Computed values

With DFT (PBE), we obtain for alpha-cristobalite silicon dioxide (P4_12_12, No. 92) a calculated smallest direct gap of 5.532 eV. As measured, SiO2 (P42/mnm) has an optical gap of 8.75 eV (single crystal, 290 K, optical absorption threshold).